Calculated properties

* Ca8SnGeP2 (space group I4/mmm): HSEsol (remark: without LO-TO splitting) top zone-centre optical mode 228 cm-1
* CuBi2F8 (space group C2/m, No. 12): DFT-PBEsol (remark: without LO-TO splitting) top zone-centre optical mode 542 cm-1
* Ga2Al2N3P (space group Cmm2, No. 35): vdW-DF-cx (remark: doubtful: the gap is so narrow that the bands may be inverted) directionally averaged hole effective mass (harmonic mean) 0.336 m_0
* ordered Al0.5In0.5Sc (space group Cmcm, No. 63), on the lattice of MgSc2In: DFT-HSE06 near-Fermi-level density of states (DOS, window half-width ≈ 0.2 eV) 0.426 states/eV per atom
* K5CuSbAs (space group R3m, No. 160): DFT-r2SCAN formation energy -0.5 eV/atom
* In3GaAsSb3 (space group Pm): PET-OMat-S (machine-learned potential) formation energy -0.1 eV/atom
* Mn4BC (space group I422, No. 97): DFT-r2SCAN lattice parameter along the a axis 4.939 Å, c 4.130 Å, mass density 7.997 g/cc, ⟨d_NN⟩ 2.101 Å
* HfO2 (space group P42/nmc), +1.5% uniaxial strain along [001]: DFT-PBEsol (remark: without LO-TO splitting) top zone-centre optical mode 677 cm-1 [experimental value: unstrained HfO2 (P21/c): highest zone-centre phonon 773 cm⁻¹ (Raman scattering)]
* ZrZnIn2 (space group P4/mmm, No. 123): optB88-vdW atomic volume 20 Å³ per atom
* HfZr2GeO8 (space group P2/m, No. 10): DFT-r2SCAN atomic volume 12 Å³ per atom
* Ca2TeF2 (space group I4/mmm, No. 139), on the lattice of Sr2TeF2: DFT-PBEsol computed VBM–CBM gap 1.5 eV
* Sr2AlAsO6 (space group Fm-3m, No. 225), +2% uniaxial strain along [111]: TASK computed direct gap E_g,dir 2.897 eV
* Hf2ZrCN (space group R3m): optB86b-vdW (remark: doubtful: it includes the strain energy of another functional's geometry) formation energy -1.3 eV/atom
* ordered PbS0.2Se0.8 (space group I4/mmm, No. 139): DFT-r2SCAN directionally averaged hole effective mass (harmonic mean) 0.139 m_0
* Hf2CAl (space group R3m, No. 160): DFT-r2SCAN mass density 9.927 g/cc, ⟨d_NN⟩ 2.443 Å, lattice parameter along the a axis 3.255 Å, c 21.66 Å, mean bond length between the Al site and its 13 nearest neighbours 3.174 Å [experimental value: Hf2CAl (P63/mmc): density 9.94 g/cm³ (theoretical density from lattice parameters)]
* La3YIn4S12 (space group Pm): optB88-vdW (remark: doubtful: it includes the strain energy of another functional's geometry) formation energy -1.5 eV/atom
* Cd3HgZn3Te7 (space group R3m, No. 160): DFT-PBEsol wavenumber of the lowest-lying optical phonon at the Brillouin zone centre (negative if imaginary) 16.26 cm-1
* BaMgCu2 (space group R3m, No. 160): WC formation energy 0.0 eV/atom
* RbHS (space group P21/m, No. 11), +1.5% biaxial strain in the (010) plane, other dimensions held: r²SCAN+D3(BJ)-ATM (remark: without LO-TO splitting) top zone-centre optical mode 2658 cm-1
* Mo2GaC MAX phase, +2% uniaxial strain along [1-100], other dimensions held: DFT-r2SCAN computed VBM–CBM gap 0.0 eV [experimental value: unstrained Mo2GaC (P63/mmc): band gap 0 eV (a metal, no gap)]
* ordered InAs0.5P0.25Sb0.25 (space group I-4, No. 82): DFT-HSE06 computed direct gap E_g,dir 0.444 eV
* ScHfN2 (space group P63/mmc, No. 194): vdW-DF-cx near-Fermi-level density of states (DOS, window half-width ≈ 0.2 eV) 0.285 states/eV per atom
* Sn3TeS2Se3 (space group P3m1, No. 156): rVV10 wavenumber of the lowest-lying optical phonon at the Brillouin zone centre (negative if imaginary) 18.03 cm-1
* TiV2SiC4 (space group P3m1, No. 156): DFT-HSE06 (remark: doubtful; without LO-TO splitting) top zone-centre optical mode 738 cm-1
* ZnCd2Al3Bi3Se3 (space group Cm, No. 8): SevenNet-0 (machine-learned potential) incompressibility 39 GPa
* Ga5AlP4Sb2 (space group Pmm2): MACE-MPA-0 (machine-learned potential) elastic Debye temperature θ_D 332.6 K
* MgZnCdSeTe2 (space group C2, No. 5): PET-OMat-S (machine-learned potential) modulus of rigidity (Hill average) 16.78 GPa, Young's modulus E in the Hill approximation 44.14 GPa, highest Γ-point phonon frequency of the simulation cell 264.7 cm-1, formation energy referenced to the Imm2 phases of MgZn2SeTe2 and MgCd2SeTe2 0.485 meV per atom, Poisson's ratio ν_H in the Hill approximation 0.315, longitudinal wave velocity of the polycrystalline aggregate 3.601 km s⁻¹
* Y2SnTe4 (space group C2/m, No. 12): mBJ directionally averaged hole effective mass (harmonic mean) 0.596 m_0
* SO3 (space group P21/c, No. 14): HSE06+D3(BJ) wavenumber of the lowest-lying optical phonon at the Brillouin zone centre (negative if imaginary) 41.50 cm-1
* MgTiNiCu (space group F-43m): DFT-r2SCAN formation energy -0.2 eV/atom
* MnPd5 (space group Cmmm, No. 65): MACE-MPA-0 (machine-learned potential) modulus of rigidity (Hill average) 52.53 GPa, Young's modulus E in the Hill approximation 140.3 GPa, Poisson's ratio ν_H in the Hill approximation 0.336, longitudinal wave velocity of the polycrystalline aggregate 4.482 km s⁻¹, S-wave velocity of the polycrystalline material 2.228 km s⁻¹, elastic Debye temperature θ_D 299.5 K
* Li6InSn (space group P-6m2, No. 187), on the lattice of Mg6InSn: DFT-PBEsol phonon-limited basal-plane resistivity at 300 K 63.90 μΩ-cm, e-ph resistivity at 300 K (I ∥ c) 45.68 μΩ-cm, electron-phonon coupling parameter 0.907, electron mean free path at 300 K 3.327 nm